DFT results

formula; symmetry; observed; theory; result
LiNi2Al3; P-3m1; -; r2SCAN; heat of formation -0.54 eV per atom
LuOI; P4/nmm; volume 22.80 Å³/atom (293 K, diffraction); r2SCAN; cell volume per atom 23.6 Å³ per atom